First-principles data

| Formula | Space group | Case | experiment | Functional | Remark | Result |
|---|---|---|---|---|---|---|
| ordered Si0.25Ge0.75 | P-4m2 | biaxial ε_∥ = +2.4%, (001) plane | - | GGA-PBEsol | without LO-TO splitting | top optical phonon 380 cm-1 |
| yttrium nitride (YN) | Fm-3m | at the lattice parameters of LaN | - | PBE0 | - | calculated band gap 2.04 eV |
| Mg2TiSnO6 | R3 | - | - | MACE-MPA-0 (machine-learned potential) | - | energy of formation -2.65 eV/atom |
| Ba2ZrSnO6 | P4/mmm | - | - | r²SCAN | - | mean electron mass 0.33 m_e |
| TbFe4B4 | P42/n | - | - | GGA-PBE | - | energy of formation -0.48 eV/atom |
| silica (SiO2) | C2/c | under uniaxial strain of -1.5% in the [100] direction | unstrained SiO2 (P3221): volume 12.56 Å³/atom (diffraction) | non-SCC DFTB (tight binding) | - | volume 13.9 Å³/atom |
| tetragonal zirconia | - | - | band gap 5.8 eV (tetragonal) | HSE | - | calculated band gap 5.68 eV |
| In2PAs | P3m1 | - | - | PET-OMAD-S (machine-learned potential) | - | shear modulus (Hill average) 27.11 GPa; Young's modulus (Hill average) 70.49 GPa; elastic constant C11 96.56 GPa; elastic constant C12 44.45 GPa; elastic constant C13 33.85 GPa; elastic constant C33 112.0 GPa |
| defect chalcopyrite cadmium gallium selenide | - | biaxial ε_∥ = +4.5%, (001) plane | unstrained CdGa2Se4 (I-4): electron mass 0.14 m_e (single crystal, 13 K, analysis of measured exciton spectra) | mBJ | - | mean electron mass 0.22 m_e |
| tungsten phosphide (WP) | Fm-3m | under 10 GPa pressure | - | WC | - | density of states within about 0.2 eV of the Fermi level 1.004 states/eV per atom |
| CuAl2-type chromium diantimonide | - | ferromagnetic (100) sheets with alternating magnetization | CrSb2 (I4/mcm): saturation moment per atom 0.4 μB (saturation moment) | DFT-LDA | - | net moment 0.00 μB/atom |
| ordered Cd0.4Zn0.6S0.8Se0.2 | R3m | under 0.5 GPa pressure | - | WC | - | calculated smallest direct gap 1.386 eV |